| crystal | space group | system | theory | remark | highest optical phonon frequency at Γ [1/cm] | measured |
|---|---|---|---|---|---|---|
| SrSnO3 | Imma | -3% biaxial strain in the (001) plane | rigid-ion Morse (force field) | without LO-TO splitting | 906 | - |
| orthorhombic GeNbO3 | Amm2 | - | SevenNet-0 (machine-learned potential) | without LO-TO splitting | 416 | - |
| ScNbSi2 | Pmn21 | - | PBEsol | without LO-TO splitting | 431 | - |
| tetragonal CuCoErB2 | I-4m2 | - | MACE-MPA-0 (machine-learned potential) | without LO-TO splitting | 369 | - |
| trigonal In3NAsSb | P3m1 | - | PET-MAD-S 1.6 (machine-learned potential) | without LO-TO splitting | 522 | - |
| rhombohedral GaInPAs | R3m | under biaxial strain of +1% in the (0001) plane, other dimensions fixed | PBEsol | without LO-TO splitting | 310 | - |
| B2 RuNb | Pm-3m | - | SCAN | without LO-TO splitting | 134 | - |
| WTe2 (tungsten(IV) telluride) | - | 2D sheet | PET-OMAD-S (machine-learned potential) | without LO-TO splitting | 244 | - |
| orthorhombic VTi2CN2 | Imm2 | - | PET-MAD-S 1.6 (machine-learned potential) | without LO-TO splitting | 643 | - |
| PbRu2HfO6 | P4/mmm | - | PBEsol | without LO-TO splitting | 721 | - |
| La2Sn | P63/mmc | on the lattice of La2Pb | PET-OMat-S (machine-learned potential) | without LO-TO splitting | 123 | - |
| tetragonal Pd2CoFe | I-4m2 | - | MACE-MPA-0 (machine-learned potential) | without LO-TO splitting | 210 | - |
| cubic CuAuTa6 | Pm-3 | - | SevenNet-l3i5 (machine-learned potential) | without LO-TO splitting | 195 | - |
| rhombohedral Cu3TeS3Cl | R3m | (11-20) biaxial strain, ε = +1% | PBE | without LO-TO splitting | 330 | unstrained Cu3TeS3Cl (R3m): highest zone-centre phonon = 359 cm⁻¹ (powder, Raman) |
| orthorhombic NbTaC2 | Pmm2 | lattice parameters set to TaNbN2 values | PBEsol | without LO-TO splitting | 630 | - |
| tetragonal Al2NiRu | P4/mmm | (001) biaxial strain, ε = +1.6% | PBEsol | without LO-TO splitting | 401 | - |
| tetragonal Zn3SSe2 | I-4m2 | uniaxial strain ∥ [001]: -1% | PBEsol | without LO-TO splitting | 294 | - |
| cubic NiVSi | F-43m | - | MACE-MPA-0 (machine-learned potential) | without LO-TO splitting | 309 | - |
| cubic strontium hafnium oxide | - | under 8 GPa | PBE | without LO-TO splitting | 629 | - |
| LiCrRu2 | Fm-3m | - | PET-MAD-S 1.6 (machine-learned potential) | without LO-TO splitting | 507 | - |
| cubic GeCO4 | F-43m | - | PBE | without LO-TO splitting | 1216 | - |
| tetragonal Al2PSb | P-4m2 | [110]–[001] shear strain: +3.6% | PET-OMAD-S (machine-learned potential) | without LO-TO splitting | 386 | - |
| tetragonal TiAl (titanium monoaluminide) | P4/nmm | uniaxial strain ∥ [100]: -0.5% | r2SCAN | without LO-TO splitting | 293 | - |
| trigonal PbGe3 | P3m1 | - | PBEsol | without LO-TO splitting | 261 | - |